We ran MACE-MPA-0 (machine-learned potential) on PbBiSbO6 (P312) and found that its polycrystalline transverse sound velocity is 2.252 km/s and its θ$_{D}$ from the mean sound velocity is 296.6 K.

When a neutral Au vacancy in rhombohedral nickel gold arsenide (NiAu$_{3}$As$_{8}$) (R-3, #148) (simulation box of 24 atoms) is calculated with optB88-vdW, the D(E) averaged from about 0.4 eV below to about 0.4 eV above E$_{F}$ is 0.398 states/eV per atom.

When the (11-20) face of hexagonal barium calcium sulfide (BaCaS$_{2}$) (P6$_{3}$/mmc, #194) (4.2 Å thick film) is calculated with r2SCAN+rVV10+SOC, the electron affinity (EA) is 1.42 eV.

When a neutral Zr vacancy (site 4 of 4) in orthorhombic zirconium titanium nitride (Zr$_{5}$Ti$_{3}$N$_{8}$) (Cmm2, #35) (simulation box of 32 atoms) is calculated with r2SCAN, the D(E) averaged from about 0.4 eV below to about 0.4 eV above E$_{F}$ is 0.340 states/eV per atom.

We ran LDA on the (001) face of cubic ZrBi intermetallic (P2$_{1}$3, #198) (8.6 Å thick film) and found that its computed E$_{g}$ is 0.00 eV.

We ran LDA on a B-for-N substitution (site 1 of 6) in triclinic Hf$_{3}$Zr$_{4}$CN$_{6}$ (P1, #1) (sublattice concentration 1/12) (remark: doubtful: it includes the strain energy of another functional's geometry) and found that its substitutional energy is 3.28 eV.

When a neutral Al vacancy (site 7 of 7) in rhombohedral Al$_{7}$P$_{6}$As (R3m, #160) (simulation box of 56 atoms) is calculated with r2SCAN+rVV10 (remark: doubtful: the moment doesn't fit the electron count, so bands are partly filled on this k-mesh), the net spin magnetic moment per cell is 1.222 Bohr magnetons and the largest on-site spin moment is 0.388 Bohr magnetons.

When a Te-for-S substitution (4-fold site) in tetragonal Bi$_{2}$OS$_{2}$ (P4/nmm, #129) (doped with 25% tellurium) is calculated with PBEsol+D3 (remark: doubtful), the computed largest E$_{g}$ near the Fermi energy is 0.461 eV and the computed HOMO-LUMO gap is 0.461 eV. When undoped Bi2OS2 (tetragonal layered, CeOBiS2 type, P4/nmm) is measured, the band gap is 0.99 eV (powder, diffuse reflectance).

We ran r2SCAN on orthorhombic rhenium molybdenum oxide (Re$_{3}$MoO$_{12}$) (Pmmm, #47) and found that its cell parameter a is 3.770 Å, its b lattice parameter is 5.335 Å and its lattice constant c is 10.67 Å.

When monoclinic ZrSn$_{2}$S$_{5}$Se (Cm, #8) is calculated with LDA, the atomic volume is 22.2 Å³ per atom.

When the (100) face of tetragonal magnesium mercury selenide (MgHg$_{4}$Se$_{5}$) (I-4m2, #119) (6.5 Å thick film) is calculated with BEEF-vdW, the IP is 5.49 eV.

We ran r2SCAN on orthorhombic Si$_{3}$C$_{2}$Ge (Pmn2$_{1}$, #31) and found that its cell parameter a is 3.121 Å, its b lattice parameter is 10.79 Å, its lattice constant c is 4.567 Å, its crystal density is 3.905 g cm⁻³, its average nearest-neighbor distance ⟨d$_{NN}$⟩ is 1.977 Å and its shortest interatomic distance d$_{min}$ is 1.890 Å.

We ran r2SCAN+D3(BJ)-ATM on a neutral As-site vacancy (site 6 of 6) in InGaAl4As6 (Cm, monoclinic) (pure-element reservoirs, 36-atom supercell) and found that its formation energy E$_{f}$ is 3.53 eV.

We ran PBEsol on the (010) face of triclinic La$_{8}$CuSn$_{2}$ intermetallic (P-1, #2) (12.9 Å thick film) and found that its D(E) averaged from about 0.2 eV below to about 0.2 eV above E$_{F}$ is 1.016 states/eV per atom.

We ran HISS on the (001) surface of Sc5TiIn6 (Immm) (6.6 Å film) and found that its D(E) averaged from about 0.2 eV below to about 0.2 eV above E$_{F}$ is 0.577 states/eV per atom, its spin polarization ratio near the Fermi energy is -12.09 % and its largest on-site spin moment is 1.732 Bohr magnetons.

When a neutral Ga antisite on the La site in tetragonal MgLaPd$_{2}$Ga intermetallic (I-4m2, #119) (25-atom host supercell, chemical potentials taken from the elemental phases) is calculated with optB88-vdW (remark: doubtful: it includes the strain energy of another functional's geometry), the formation energy E$_{f}$ is 2.05 eV.

When a Ge-for-Sn substitution (next to 1 Pt and 1 Sn) in triclinic Sr$_{3}$PtSn$_{3}$ intermetallic (P-1, #2) (sublattice concentration 1/12) is calculated with r2SCAN+D3(BJ)-ATM (remark: doubtful: it includes the strain energy of another functional's geometry), the substitutional energy is 0.21 eV.

We ran PBEsol+DMFT on a Cd-for-Cu substitution in hexagonal silver copper oxide (AgCuO$_{2}$) (P6$_{3}$/mmc, #194) (sublattice concentration 1/8) and found that its maximum dynamically screened moment of a d shell in the paramagnetic state is 0.589 Bohr magnetons and its largest unscreened (instantaneous) d-shell local moment is 0.987 Bohr magnetons.

We ran rVV10 on lizardite-1T (Mg$_{3}$H$_{4}$Si$_{2}$O$_{9}$) and found that its atomic volume is 10.1 Å³ per atom. In experiments on Mg3H4Si2O9 (P31m), the volume is 9.94 Å³/atom (diffraction).

When rhombohedral Sr$_{3}$Rh$_{2}$Cu intermetallic (R-3c, #167) is calculated with MS-B86bl, the D(E) averaged from about 0.4 eV below to about 0.4 eV above E$_{F}$ is 0.617 states/eV per atom.

We ran PBEsol on a neutral Pb vacancy in trigonal Pb$_{2}$SnSe$_{2}$Te (P-3m1, #164) (24-atom host supercell, chemical potentials taken from the elemental phases) and found that its formation energy E$_{f}$ is 1.43 eV.

We ran HSE12s on the (110) face of tetragonal Y$_{3}$ZnGa$_{2}$ intermetallic (P4/mmm, #123) (5.0 Å thick film) (remark: doubtful) and found that its D(E) averaged from about 0.2 eV below to about 0.2 eV above E$_{F}$ is 0.838 states/eV per atom.

When a neutral Cu vacancy in tetragonal PtPd$_{6}$Cu intermetallic (P4/mmm, #123) (32-atom host supercell, chemical potentials taken from the elemental phases) is calculated with r2SCAN+SOC, the formation energy E$_{f}$ is 1.48 eV.

We ran r2SCAN on a neutral Ba vacancy in monoclinic barium lutetium bismuth oxide (Ba$_{2}$LuBiO$_{6}$) (C2/m, #12) (simulation box of 30 atoms) and found that its net spin magnetic moment per cell is 2 Bohr magnetons and its largest on-site spin moment is 0.194 Bohr magnetons.

We ran GAM on the (11-20) face of rhombohedral cadmium sulfide (CdS) (R3m, #160) (10.3 Å thick film) and found that its electron affinity (EA) is 4.13 eV. In experiments on CdS (P63mc), the electron affinity is 4.5 eV (n-type).

We ran r2SCAN on a free-standing 2D crystal of Hf$_{3}$Ti$_{2}$S$_{4}$Se$_{6}$ and found that its IP is 5.87 eV.

When monoclinic silver aluminum gallium sulfide (Ag$_{4}$Al$_{3}$GaS$_{8}$) (C2, #5) is calculated with rMS-RPBEl, the average electron effective mass is 0.23 mₑ.

We ran r2SCAN on tetragonal Tl$_{5}$Te$_{2}$Br (I4/mcm, #140) and found that its cell parameter a is 9.125 Å and its lattice constant c is 13.17 Å.

When a neutral Ba vacancy in BaAu2Ga2 (P4/nmm) (40-atom cell, from the pure elements) is calculated with r2SCAN+SOC (remark: doubtful: it includes the strain energy of another functional's geometry), the formation energy E$_{f}$ is 3.46 eV.

When Zn incorporated on the Al sublattice (site 1 of 2) in ordered In0.25Ga0.25Al0.5N (#82) (1 in every 8 substituted) is calculated with PBEsol (remark: doubtful), the net spin magnetic moment per cell is 0.332 Bohr magnetons and the largest on-site spin moment is 0.054 Bohr magnetons.

We ran r2SCAN on a neutral Zn vacancy (site 3 of 3) in Mg2Zn3Se3Te2 (Cm) (30-atom cell) (remark: doubtful) and found that its net spin magnetic moment per cell is 0.499 Bohr magnetons and its largest on-site spin moment is 0.108 Bohr magnetons.

When Ta5Nb4Ru (P4/mmm) is calculated with r2SCAN+SOC (remark: doubtful: it includes the strain energy of another functional's geometry), the formation energy is -0.12 eV per atom.